Q: What does PBEsol give for CaGe₂Pt₂ [P4/nmm]?
A: The atomic volume is 18.5 Å³/atom.

Q: What does r2SCAN give for alpha-osmium tetraphosphide?
A: The static dielectric constant ε_0 is 19.6.

Q: What does r2SCAN give for B₃Be₃LuZr₂ [P6̄m2]?
A: The ΔE_f is -0.52 eV per atom.

Q: What does r2SCAN give for RhSi₃Th [I4mm]?
A: The atomic volume is 17.6 Å³/atom.

Task: estimate the r2SCAN result for Li4TaAs3 [Ibca].
Answer: static dielectric constant ε_0 12.3

Task: estimate the HSE06 result for vanadium dioxide fluoride [Cc].
Answer: theoretical direct gap E_g^dir 3.32 eV

Task: estimate the r2SCAN+rVV10 result for MnP-type PdSn.
Answer: atomic volume 19.2 Å³/atom
In experiments on PdSn (Pnma), the volume is 18.74 Å³/atom (diffraction).

Task: estimate the r2SCAN result for norsethite barium magnesium carbonate [R3̄c].
Answer: B_0 75 GPa
Experimentally, it has a bulk modulus of 66.2 GPa (single crystal, single-crystal X-ray diffraction in a diamond-anvil cell).

Q: What does r2SCAN+rVV10 give for GeTe3I2 [P-3m1]?
A: The ΔE_f is -0.10 eV per atom.

Q: What does r2SCAN give for BiHfMg [P4/nmm]?
A: The ΔE_f is -0.31 eV per atom.

Task: estimate the PBEsol result for MoTe₂Zr₆ [P6̄2m].
Answer: mass per unit volume 7.82 g cm⁻³ and density of states at the Fermi level 1.24 per eV per atom

Task: estimate the r2SCAN result for H₃PdSr [Pm3̄m].
Answer: ΔE_f -0.58 eV per atom

Q: What does r2SCAN+rVV10 give for Na₂O₆Ta₃ [P6₃22]?
A: The energy width ΔE of the transparent range above the lowest plasmon resonance is 1.91 eV, the energy width of the hyperbolic regime is 0.59 eV, the CIELAB chroma C*_ab is 8, the lightness in CIE L*a*b* colour space is 49, the a* is 0.00 and the b* color value (+ yellow, − blue) is -8.

Task: estimate the an optimally tuned hybrid (PBE-based) result for Ga₅O₁₂Sc₃ [P2₁].
Answer: tuned short-range Fock exchange fraction α 27.1 % and position variance ⟨r²⟩ − ⟨r⟩² of the tuning Wannier function 1.04 Å²

Task: estimate the time-dependent r2SCAN result for Pt3Cd [Cmmm].
Answer: main peak position of the TDDFT energy-loss function 32.5 eV

Q: What does r2SCAN give for AuNa₄Tl [Fmmm]?
A: The magnetic moment per atom is 0.00 μ_B/atom.